When HfWO₅ [Pmc2₁, No. 26] is calculated with LDA (remark: doubtful: it includes the strain energy of another functional's geometry), the heat of formation is -2.75 eV/atom.
We ran GGA-PBE on HfTaNb₂Si₄ [Pmmm, No. 47] (pressure: 20 GPa) and found that its volume is 14.7 Å³/atom.
We ran GGA-PBE on Ga₂AlP₂Sb [Imm2, No. 44] ((001) plane strained biaxially by -2.25%) and found that its strain energy is 8.766 meV atom⁻¹ and its ⟨σ_∥⟩ (tension positive) is -2.652 GPa.
We ran PET-OMat-S (machine-learned potential) on CdMnSe₂ [Cm, No. 8] ((010) plane strained biaxially by +1.6%) and found that its strain energy is 2.797 meV atom⁻¹ and its ⟨σ_∥⟩ (tension positive) is 1.024 GPa.
When InAlN₂ [P3m1, No. 156] ((0001) plane strained biaxially by -2%) is calculated with PET-OMat-S (machine-learned potential), the strain energy is 10.51 meV atom⁻¹ and the ⟨σ_∥⟩ (tension positive) is -6.498 GPa.
When Pb₂SSe [P4/mmm, No. 123] is calculated with TPSS, the calculated energy gap is 0.33 eV. In experiments on PbS0.5Se0.5 (alloy, Fm-3m), the band gap is 0.33 eV (300 K).
When CdZn₅O₆ [P3m1, No. 156] ((0001) plane strained biaxially by -0.5%) is calculated with HSE06@PBE, the calculated energy gap is 1.71 eV.
We ran GGA-PBE on InFeNiO4 [R3m] and found that its density is 5.834 g/cc, its mean nearest-neighbour distance is 2.002 Å, its a-axis length is 3.393 Å, its lattice parameter c is 25.13 Å and its average Ni-site bond length (5 nearest neighbors) is 2.023 Å.
We ran PET-OMat-S (machine-learned potential) on ZrPdSi₂ [P4/mmm, No. 123] and found that its volume is 15.9 Å³/atom.
We ran MACE-MPA-0 (machine-learned potential) on PbCdTe₂ [P-6m2, No. 187] (remark: doubtful: it includes the strain energy of another functional's geometry) and found that its heat of formation is -0.26 eV/atom.
When CoPb2TeO6 [Fm-3m] is calculated with GGA-PBE (remark: not the ground state), the a-axis length is 8.078 Å, the density is 8.782 g/cc, the mean nearest-neighbour distance is 2.150 Å, the min. Pb–1NN distance is 2.857 Å and the distance from lead to the furthest atom in its first coordination sphere is 2.857 Å. When it is measured, a = 8.005 Å (diffraction) and the density is 8.994 g/cm³ (cubic, single crystal, X-ray density from cell).
We ran rVV10 on B₃N₂As [P6₃/mmc, No. 194] and found that its density is 2.982 g/cc, its mean nearest-neighbour distance is 1.685 Å, its a-axis length is 2.918 Å, its lattice parameter c is 20.44 Å and its average As-site bond length (3 nearest neighbors) is 1.685 Å.
When WC-type tungsten mononitride (uniaxially strained by +1.6% along [1-100], zero transverse strain) is calculated with SevenNet-0 (machine-learned potential), the strain energy is 4.272 meV atom⁻¹ and the σ_uniaxial (tensile > 0) is 8.106 GPa.
We ran PET-OMAD-S (machine-learned potential) on IrSi₂ [Fm-3m, No. 225] (remark: without LO-TO splitting) and found that its highest Γ-point phonon frequency is 307 cm-1.
We ran GGA-PBEsol on VTa [Cmmm, No. 65] and found that its volume is 15.6 Å³/atom.
When HfZr2V2N5 [R-3m] is calculated with GGA-PBE (remark: doubtful: it includes the strain energy of another functional's geometry), the heat of formation is -1.46 eV/atom.
When Hf2SnGeO8 [Cmmm] (-1.5% biaxial strain in the (010) plane) is calculated with rev-vdW-DF2, the electron band mass is 0.37 m_0.
When Ba₂ZrTiO₆ [Pmm2, No. 25] ((001) plane strained biaxially by -3%) is calculated with PW91 (remark: doubtful), the direction-averaged hole mass m_h (harmonic mean) is 1.357 m_0.
We ran r²SCAN on AuIn₄ [Ccce, No. 68] and found that its density is 8.763 g/cc, its mean nearest-neighbour distance is 2.857 Å, its a-axis length is 6.423 Å, its b is 12.06 Å, its lattice parameter c is 6.421 Å and its average In-site bond length (4 nearest neighbors) is 2.973 Å.
When an atomically thin sheet of lead monoselenide (under an in-plane biaxial strain of +1.2%) is calculated with GGA-PBEsol, the lowest zone-center optical phonon frequency (negative if imaginary) is 32.74 cm-1.
When Li₂Zn₂PAs [R3m, No. 160] (under biaxial strain of +3.6% in the (0001) plane, other dimensions fixed) is calculated with HSE06@PBE, the calculated direct band gap is 1.259 eV.
When antiperovskite Fe₃PdN is calculated with GGA-PBE, the C44 is 79.66 GPa and the largest atomic spin magnetic moment is 2.452 μ_B.
We ran PW91 on KBaI₃ [P4/mbm, No. 127] and found that its lowest zone-center optical phonon frequency (negative if imaginary) is -37.24 cm-1.
When BAlAs₂ [P3m1, No. 156] is calculated with PET-OMat-S (machine-learned potential), the bulk modulus B is 82 GPa.
We ran MACE-MPA-0+D3(BJ) (machine-learned potential) on Al4TeSe2S [P3m1] and found that its lowest zone-center optical phonon frequency (negative if imaginary) is 23.47 cm-1.
We ran GGA-PBE on ZrO2 [P42/nmc] (at 2 GPa) and found that its lowest zone-center optical phonon frequency (negative if imaginary) is 88.16 cm-1.
We ran GGA-PBE on tetragonal ZrOS [P4/nmm] (+2% biaxial strain in the (001) plane) and found that its strain energy is 9.956 meV atom⁻¹ and its ⟨σ_∥⟩ (tension positive) is 5.718 GPa.
We ran r2SCAN+rVV10 on 1T-hafnium(IV) sulfide and found that its volume is 22.3 Å³/atom.
We ran GGA-PBE on IrPd2NiGe2 [P-4m2] (+1.6% uniaxial strain along [001]) and found that its density of states within about 0.2 eV of the Fermi energy is 0.383 states/eV per atom, its strain energy is 2.028 meV atom⁻¹ and its σ_uniaxial (tensile > 0) is 2.864 GPa.
We ran MACE-MPA-0 (machine-learned potential) on Na₃LiZn₂S₄ [Imm2, No. 44] and found that its volume is 21.1 Å³/atom.
When gamma-TiCu (pressure: 20 GPa) is calculated with PW91, the calculated energy gap is 0.00 eV.
When PbSn5O6 [P4mm] is calculated with PBE0@PBE, the calculated direct band gap is 2.802 eV.